{"formula": "Sc2Se2S", "sg": "C2/m", "case": "interstitial hydrogen atom", "xc": "r²SCAN, against HSE06's band edges", "defect's donor level, below the conduction-band bottom [eV]": 0.16, "defect's deepest level, from the nearer band edge [eV]": 0.16, "defect's acceptor level, above the valence-band top [eV]": 1.37, "formation energy of interstitial H⁺ at the valence-band top [eV]": 0.42}
{"formula": "Ca3Pd2Bi3", "sg": "Cmcm", "xc": "r²SCAN+rVV10", "calculated band gap [eV]": 0.00}
{"formula": "Lu2AuZn", "sg": "Fm-3m", "xc": "r²SCAN", "volume [Å³ per atom]": 21.2}
{"formula": "LaMgGeSi", "sg": "I41/amd", "case": "compare: mixture", "xc": "RPBE against the same mixture relaxed again", "energy in RPBE above the mixture of its competing phases [meV per atom]": -25}
{"formula": "KCu2TaSe4", "sg": "Ama2", "xc": "r²SCAN", "shear modulus [GPa]": 10, "Young's modulus [GPa]": 26}
{"formula": "Cu2MgSiSe2S2", "sg": "C2", "xc": "DD-r²SCANH with spin-orbit coupling", "calculated band gap [eV]": 2.73}
{"formula": "Pd7Se2", "sg": "P21/c", "case": "(012) slab", "xc": "r²SCAN", "adsorption energy of H by r2SCAN [eV]": -0.48, "adsorption energy of S by r2SCAN [eV]": -0.80, "adsorption energy of H less that of S by r2SCAN [eV]": 0.32}
{"formula": "NaCa4Ti4NbSi5O25", "sg": "P1", "xc": "r²SCAN+U", "net magnetic moment [μB per atom]": 0.00}
{"formula": "MnCo2Ga8", "sg": "Cmmm", "case": "(310) slab", "xc": "r²SCAN", "work function [eV]": 4.45}
{"formula": "Sc3SbSe2", "sg": "P-3m1", "xc": "r²SCAN", "formation energy [eV per atom]": -1.57}
{"formula": "HfTa3Co2", "sg": "Fmm2", "xc": "r²SCAN", "density [g/cm³]": 14.73, "energy above competing phases [meV/atom]": 69, "cohesive energy [eV/atom]": 6.77, "states at Fermi level [per eV per atom]": 0.83}
{"formula": "InSiTe3", "sg": "P-31m", "case": "interstitial fluorine atom", "xc": "r²SCAN+rVV10, against HSE06's band edges", "defect's donor level, below the conduction-band bottom [eV]": 0.60, "defect's acceptor level, above the valence-band top [eV]": 0.36, "defect's deepest level, from the nearer band edge [eV]": 0.36}
{"formula": "SrRh4Sb2", "sg": "P42/mnm", "xc": "r²SCAN", "bulk modulus [GPa]": 140}
{"formula": "AgCd2GaSe2S2", "sg": "Cm", "xc": "DD-r²SCANH with spin-orbit coupling", "excess of the least direct gap over the band gap by DD-r2SCANH [eV]": 0.00}
{"formula": "orthorhombic GdAlO3", "xc": "an estimate of Ce³⁺'s light (r²SCAN+U ΔSCF and a learned potential's force constants, scaled to measurement)", "estimated energy of Ce³⁺'s 5d-4f emission [eV]": 3.75}
{"formula": "Ca7CdSn16O40", "sg": "Fmm2", "xc": "G0W0 with spin-orbit coupling", "calculated band gap [eV]": 3.54}
{"formula": "CdZn7Ni8O16", "sg": "R-3m", "xc": "r²SCAN+U", "largest atomic moment [μB]": 1.69, "magnetisation [T]": 0.00, "lead of parallel spins over the best other order [meV per magnetic atom]": -6}
{"formula": "NdThPd6", "sg": "P4/mmm", "xc": "r²SCAN", "density [g/cm³]": 11.57, "energy above competing phases [meV/atom]": -9, "states at Fermi level [per eV per atom]": 0.14}
{"formula": "InMo3S3", "sg": "P63/m", "xc": "r²SCAN+rVV10", "elongation of the equilibrium shape": 4.62, "flatness of the equilibrium shape": 1, "mean surface energy of the equilibrium shape [J/m²]": 0.40, "formation energy of a 5 nm particle [eV per atom]": -0.522, "sphericity of the equilibrium shape": 0.73}
{"formula": "BiIn26N27", "sg": "F-43m", "xc": "r²SCANh", "volume [Å³ per atom]": 15.6}
{"formula": "Ba2Mg5Pb3", "sg": "Ibam", "xc": "r²SCAN", "shear modulus [GPa]": 20, "Young's modulus [GPa]": 51}
{"formula": "SiSe2", "sg": "P21/c", "case": "antimony substitutional on selenium", "xc": "the study of a defect (r²SCAN+rVV10, along one configuration coordinate)", "width of the defect's emission band at half its height, at 300 K [eV]": 0.28, "defect's Huang-Rhys factor": 4.9}
{"formula": "ZrCoSiH", "sg": "P4/nmm", "xc": "r²SCAN", "volume [Å³ per atom]": 11.5}
{"formula": "LiBiS2", "sg": "I41/amd", "xc": "r²SCAN+rVV10", "shear modulus [GPa]": 37, "Young's modulus [GPa]": 91}